DFT results

Cu₄Al₄Si₇P₁₂Se₄ in P-4, tetragonal by DFT-HSE06 → calculated band-gap energy 1.9 eV
rock-salt LaP by r2SCAN+rVV10 → mean atomic volume 28 Å3/atom [experiment: volume = 27.18 Å³/atom (diffraction)]